First-principles data

crystal; symmetry; system; measured; theory; remark; result
V3Ta2Al; P4/mmm; on the lattice of V3W2Al; -; HISS+SOC; -; N(E) within ~0.2 eV of EF 0.686 states/eV per atom
trigonal H₈TiAs₂F₆; P-3m1, #164; -; -; rev-vdW-DF2; doubtful; electron effective mass m* 6.27 m₀
In2CN2O2; P63/mmc; -; -; HSE06; -; theoretical smallest valence-to-conduction band gap at the same k-point 3.418 eV
Nb2TaSiGe5; C2; +2.4% biaxial strain in the (001) plane, other dimensions held; -; r²SCAN; -; theoretical bandgap energy 0.00 eV
SiSn; P-3m1; -1% uniaxial strain along [11-20]; -; r²SCAN; -; "E(ε) − E(0) 0.967 meV per atom; uniaxial stress σ (positive in tension) -1.138 GPa"
triclinic NiCr₃P₄; P-1, #2; -; -; PET-OMat-S (machine-learned potential); not the ground state; volume per atom 12.4 Å^3/atom
C6H18Cr2N12; R-3; at 4 GPa; -; HSE06; -; total magnetic moment per atom 0.16 μB/atom
trigonal NiRhPt; P3m1, #156; -; -; SevenNet-0 (machine-learned potential); -; formation energy 0.08 eV atom⁻¹
trigonal ordered Cd₀.₆₂₅Hg₀.₃₇₅S; P3m1, #156; P3m1 ordering, 38% unlike pairs; -; HSE06; -; theoretical bandgap energy 1.14 eV
orthorhombic Sc₄BaO₇; Pmn2₁, #31; in the unit cell of BaGa₄O₇; -; PBEsol; -; "E_onset (α = 10 μm⁻¹) 4.702 eV; spectral reflectance at 589 nm 13.45 %; real part of the complex refractive index at 589 nm 2.158; extinction coefficient at 589 nm 0.000; real part of the complex refractive index at 193 nm 2.583; extinction coefficient at 193 nm 1.388"
tetragonal Al₄GaRhSc; P4/mmm, #123; -; -; r²SCAN; -; formation energy -0.69 eV atom⁻¹
monoclinic C₅H₄Br₂OS₂; C2/c, #15; -; volume 15.00 Å³/atom (100 K, diffraction); r2SCAN+D3(BJ); -; volume per atom 14.8 Å^3/atom
tetragonal Ga₂Sc₃La₂N₇; I4mm, #107; -; -; MACE-MPA-0 (machine-learned potential); -; volume per atom 13.5 Å^3/atom
Pr2Fe2O3Se2; I4/mmm; -; -; r²SCAN; -; volume per atom 16.8 Å^3/atom
trigonal GaVGe; P3₁12, #151; -; -; PET-OMat-S (machine-learned potential); -; "polycrystalline shear modulus in the Voigt-Reuss-Hill approximation 74.12 GPa; Young's modulus (Voigt–Reuss–Hill average) 186.0 GPa; elastic constant C11 223.1 GPa; elastic constant C12 44.00 GPa; elastic constant C13 80.17 GPa; elastic constant C33 306.7 GPa"
monoclinic Hf₃Si₃N₈; C2, #5; -; -; TASK; -; electron effective mass m* 0.68 m₀